Bi2O2Se [I4/mmm]
functional: r2SCAN
calculated widest gap near the Fermi level: 0.828 eV
calculated gap between filled and empty levels: 0.828 eV

2H-WS2, point defect Si(W), 1-in-8 replacement
functional: DD-RSH-CAM
calculated widest gap near the Fermi level: 0.806 eV
measured: undoped WS2 (2H, P63/mmc): band gap = 1.4 eV (bulk, indirect)

rock salt AlN, point defect Cr(Al), 1-in-27 replacement
functional: RS-DDH
calculated widest gap near the Fermi level: 5.072 eV
calculated gap between filled and empty levels: 5.072 eV
net spin moment of the cell: 3 μB
largest spin moment on one atom: 2.581 μB
measured: AlN (phase not stated): band gap = 6.0 eV (gate dielectric)

HgZnSeTe [P-4m2], Au substituting for Zn (next to 4 Se), 1 in 8
functional: HISS
calculated widest gap near the Fermi level: 0.520 eV
calculated gap between filled and empty levels: 0.000 eV
net spin moment of the cell: 1 μB
largest spin moment on one atom: 0.237 μB

layered LiCrO2 [R-3m], point defect P(O), 1-in-14 replacement
functional: HSE06
remark: not the ground state
calculated widest gap near the Fermi level: 2.291 eV
calculated gap between filled and empty levels: 0.000 eV
net spin moment of the cell: 20 μB
largest spin moment on one atom: 2.884 μB

SiO2 [P1], neutral point defect V(O) (site 2 of 8), 24-atom supercell
functional: WC
calculated widest gap near the Fermi level: 4.772 eV
calculated gap between filled and empty levels: 4.772 eV
measured: undoped SiO2 (phase not stated): band gap = 8.6 eV

Ga7P3As3Sb [Imm2]
functional: HISS
calculated widest gap near the Fermi level: 1.693 eV
calculated gap between filled and empty levels: 1.693 eV

MgZnGa2Al2O8 [Imm2]
functional: LDA
calculated widest gap near the Fermi level: 3.563 eV
calculated gap between filled and empty levels: 3.563 eV

Rb2Ag2HfS4 [C222], point defect Cs(Rb), 1-in-8 replacement
functional: HISS
calculated widest gap near the Fermi level: 3.229 eV
calculated gap between filled and empty levels: 3.229 eV

GaAlSb2 [P-4m2]
functional: LDA
calculated widest gap near the Fermi level: 0.485 eV
calculated gap between filled and empty levels: 0.485 eV

KHClI [Pm], neutral point defect O(i), 32-atom supercell
functional: PBEsol
calculated widest gap near the Fermi level: 2.994 eV
calculated gap between filled and empty levels: 2.994 eV

scheelite LaNbO4
functional: HISS
calculated widest gap near the Fermi level: 6.749 eV
calculated gap between filled and empty levels: 6.749 eV
measured: LaNbO4 (C2/c): optical gap = 4.35 eV (from a fit that allows for excitons, at an unstated temperature, by diffuse reflectance, on a powder)